Computed values

r²SCAN+U run on GdMnO3 in Pnma finished: formation energy from the elements = -2.98 eV atom⁻¹
r²SCAN+rVV10 run on tetragonal Sr3Cu2Sc2O5S2 in No. 139 finished: V/N = 15.1 A^3/atom; vs expt.: volume 15.42 Å³/atom (diffraction)